1. HfW₃C₄ [C2/m, monoclinic]: HSEsol+SOC calculated energy gap 0.00 eV
2. CaZn₃Ga [I4mm, tetragonal]: MACE-MPA-0 (machine-learned potential) (remark: without LO-TO splitting) highest-frequency Γ mode without LO–TO splitting 178 cm-1
3. Ge2Si [P2/m], (100) surface, 10.3 Å film, hydrogen-capped: r²SCAN excess energy per unit surface area vs. the bulk and free H₂ molecules 0.425 J/m²
4. TiTaGe [P31m], neutral Ta vacancy, 27-atom cell, from the pure elements: AM05 (remark: doubtful: it includes the strain energy of another functional's geometry) energy of formation 2.39 eV
5. Al₄Si(110) slab [I4/m, tetragonal], thickness t = 13.2 Å: GGA-PBEsol work function 4.20 eV
6. Sr2ScGaO5 [Cm], Zn substituting for Ga, 1 in 4: GGA-PBEsol (remark: doubtful: it relaxed to a cell whose proportions differ from the given one's by over 8%) calculated largest Eg near the Fermi energy 3.069 eV, calculated occupied-unoccupied gap 0.000 eV
7. Fr₃Bi [Fm3̄m, cubic]: PET-MAD-S 1.6 (machine-learned potential) cell volume per atom 58.7 Å^3/atom
8. Zr₃AlN [Cmcm, orthorhombic]: MS-PBEl formation energy per atom -0.99 eV atom⁻¹
9. Mo2Se3Te [R3m], neutral Se vacancy (site 1 of 3), 24-atom cell: DD-PBE0 calculated largest Eg near the Fermi energy 0.440 eV, calculated occupied-unoccupied gap 0.440 eV; vs experiment: Mo2Se3Te (alloy, P63/mmc): optical gap = 1.42 eV (1 layer, photoluminescence peak)
10. BaSr3La2O6 [C2]: MACE-MPA-0 (machine-learned potential) formation energy per atom -2.83 eV atom⁻¹
11. SrCaAuSi₃ [Fmmm, orthorhombic], substitutional platinum impurity at the gold site (Pt_Au), 1 out of 4: HISS electronic density of states near the Fermi level (within about 0.4 eV) 0.180 states/eV per atom
12. SrLaCu₂Sb₂(112̄0) slab [P3̄m1, trigonal], thickness t = 4.4 Å: GGA-PBEsol electronic density of states near the Fermi level (within about 0.2 eV) 0.689 states/eV per atom